Calculated properties

DFT (PBEsol) predicts that rutile osmium(IV) oxide (+3% biaxial strain in the (001) plane) has a volume of 10.9 Å3/atom. Experiment gives unstrained OsO2 (P42/mnm) a volume of 10.75 Å³/atom (diffraction).